crystal  space group  theory  result  expt.
PtRhRu2La6  R3  r2SCAN meta-GGA  lanthanum 5d density of states at the Fermi energy per eV per lanthanum atom 0.49; lanthanum 4f density of states at the Fermi energy per eV per lanthanum atom 0.054; ruthenium 4d density of states at the Fermi energy per eV per ruthenium atom 0.24; rhodium 4d density of states at the Fermi energy per eV per rhodium atom 0.12; platinum 5d density of states at the Fermi energy per eV per platinum atom 0.072  -
calcite-type VBO3  R-3c  r2SCAN+U  magnetic moment 0.40 μB per atom  saturation moment per atom 0.362 μB (single crystal, static magnetisation)